Computed values

## Sn2GeSiO8 in Pm, -0.75% biaxial strain in the (001) plane
PBEsol results
average volume per atom: 10.3 Å^3/atom

## Cu2InGaO4 in P-3m1
PBEsol results
incompressibility: 148 GPa

## Cd₃ICl₅, two-dimensional structure
PBEsol results
⟨dNN⟩: 2.663 Å
thickness between the outermost atoms: 3.236 Å
a: 6.721 Å
mean bond length between the Cd site and its 6 nearest neighbours: 2.685 Å

## NiBr₂, two-dimensional structure, ΔL/L0 = +2% along the in-plane direction orthogonal to a shortest lattice vector, other dimensions clamped
PBE results
maximum local spin moment: 1.401 Bohr magnetons
total energy per atom referenced to zero strain: 2.254 meV/atom
2D uniaxial stress σ (positive in tension): 0.898 N/m

## BaN₂ in C2/c, no. 15, under uniaxial strain of -1.2% in the [100] direction
r2SCAN results
a: 7.079 Å
unit-cell parameter b: 4.427 Å
lattice parameter c: 7.293 Å
density: 4.973 g/cc
⟨dNN⟩: 1.694 Å
d_min(Ba–first shell): 2.646 Å
observed: BaN2 (C2/c): a = 7.161, b = 4.378, c = 7.219 Å (298 K, powder X-ray diffraction, on the paper's own axes)

## AgIr3Ni2 in P3m1, on the lattice of RuIr3Ni2
PBEsol results
⟨dNN⟩: 2.503 Å
mean bond length between the Ag site and its 12 nearest neighbours: 2.740 Å

## HfSnS₄ in P3m1, no. 156, applied [11̄00]–[112̄0] shear of +0.75%
GW (G0W0@PBE) results
calculated smallest direct gap: 2.607 eV

## LaYO₃ in P3m1, no. 156, under uniaxial strain of -2.25% in the [11̄00] direction
PBE results
average volume per atom: 15.3 Å^3/atom

## TaNbN₂ in C2, no. 5
revTPSS results
calculated Eg: 0.45 eV

## AuAgGa₄ in Pmn2₁, no. 31
PBE+D4 results
remark: doubtful: it includes the strain energy of another functional's geometry
ΔHf: -0.06 eV/atom

## Hf₂TiO₆ in P3̄m1, no. 164, pressurized to 5 GPa
PBEsol results
calculated smallest direct gap: 2.036 eV

## ZrSe₂ in P4₂/nmc, no. 137
mBJ results
calculated Eg: 0.85 eV
observed: ZrSe2 (phase not stated): band gap 1.2 eV (single crystal, 298 K, indirect, E perpendicular to c, optical transmission)

## CsBr in Pm3̄m, no. 221, at the lattice parameters of CsCl
PBE results
isotropic shear modulus μ (Hill approximation): 15.26 GPa
Hill-averaged Young's modulus: 39.41 GPa
C11: 49.36 GPa
C12: 22.58 GPa
C44: 16.65 GPa
observed: unstrained CsBr (CsCl structure, Pm-3m): C12 8.4 GPa (single crystal, 298 K, adiabatic, ultrasonic), C44 7.5 GPa (single crystal, 298 K, adiabatic, ultrasonic); unstrained CsBr (CsCl type, Pm-3m): C11 30.77 GPa (single crystal, 286 K, adiabatic); unstrained CsBr (Pm-3m): Young's modulus 22 GPa; unstrained CsBr (cubic, Pm-3m): shear modulus 8.8 GPa (293 K, polycrystal average from single-crystal data)

## chalcopyrite CuAlS₂, uniaxial ε_[100] = +4.5%, ε⊥ = 0
PBE results
calculated smallest direct gap: 1.376 eV
observed: unstrained CuAlS2 (chalcopyrite, I-42d): band gap 3.49 eV (direct)

## HfZrTiS₆ in P3m1, no. 156
r2SCAN results
ΔHf: -1.34 eV/atom

## TiVWGe₆ in P2, no. 3, under uniaxial strain of +1.2% in the [010] direction
PBE results
D(E) averaged from about 0.2 eV below to about 0.2 eV above EF: 0.480 states/eV per atom
total energy per atom referenced to zero strain: 2.150 meV/atom
uniaxial stress (tension positive): 3.834 GPa

## ZnGeN₂ in P2₁/c, no. 14
PBE results
average volume per atom: 12.4 Å^3/atom
observed: ZnGeN2 (Pna21): volume 11.40 Å³/atom (diffraction)

## Hf2WMo3N6 in P3m1
PBEsol results
average volume per atom: 10.4 Å^3/atom

## MnO in R3̄m, no. 166
LDA results
average volume per atom: 10.0 Å^3/atom
observed: MnO (Fm-3m): volume 10.97 Å³/atom (diffraction)

## NbZrC in P3m1
SevenNet-l3i5 (machine-learned potential) results
isotropic shear modulus μ (Hill approximation): 63.84 GPa
Hill-averaged Young's modulus: 167.7 GPa
C11: 273.5 GPa
C12: 99.28 GPa
C13: 90.09 GPa
C33: 246.4 GPa

## 6H-SiC in P63mc, +0.5% biaxial strain in the (0001) plane
GW (G0W0@PBE) results
calculated smallest direct gap: 4.053 eV
observed: unstrained SiC (3C, F-43m): smallest direct gap 6.0 eV (298 K)

## NaNO₂ in Imm2, no. 44, under uniaxial strain of -0.8% in the [001] direction
HSE06@PBE results
calculated Eg: 4.40 eV
observed: unstrained NaNO2 (Imm2): optical gap 3.14 eV (293 K)

## Ni₂CuSn in R3m, no. 160, under biaxial strain of -2% in the (0001) plane
PBEsol results
strain along the (0001) plane normal: 1.817 %

## HfSiO₄ in Imm2, no. 44, pressurized to 7.5 GPa
PET-MAD-S 1.6 (machine-learned potential) results
average volume per atom: 17.4 Å^3/atom
observed: HfSiO4 (I41/amd) at ambient pressure: volume 10.73 Å³/atom (diffraction)

## Sc₂InAlO₆ in R3, no. 146
GW (G0W0@PBEsol) results
calculated Eg: 5.50 eV

## TaZrS4 in P2/m
PBE results
D(E) averaged from about 0.2 eV below to about 0.2 eV above EF: 0.362 states/eV per atom

## wurtzite CuI in P63mc
PBEsol0 results
calculated smallest direct gap: 2.449 eV
observed: CuI (F-43m): band gap 3.12 eV

## MgCd₂Te₃ in P3m1, no. 156, under uniaxial strain of +1.2% in the [112̄0] direction
PBEsol results
reciprocal of the direction-averaged inverse hole effective mass: 0.236 m₀
total energy per atom referenced to zero strain: 0.525 meV/atom
uniaxial stress (tension positive): 0.446 GPa

## Cd₂PI, two-dimensional structure
rSCAN results
ionization potential: 4.49 eV

## TaTi₂NiSi₄ in Pm, no. 6
PET-OMat-S (machine-learned potential) results
remark: without LO-TO splitting
highest optical phonon frequency at Γ: 455 cm⁻¹

## HfFeSe in F4̄3m, no. 216, under uniaxial strain of +2.4% in the [111] direction
PBE results
N(EF): 0.097 states/eV per atom
Fermi-surface average of vF: 2.155 10⁵ m/s
uniaxial stress (tension positive): 3.490 GPa

## Li₂ZrMn₃O₈ in Cc, no. 9
PBE+U results
maximum local spin moment: 3.850 Bohr magnetons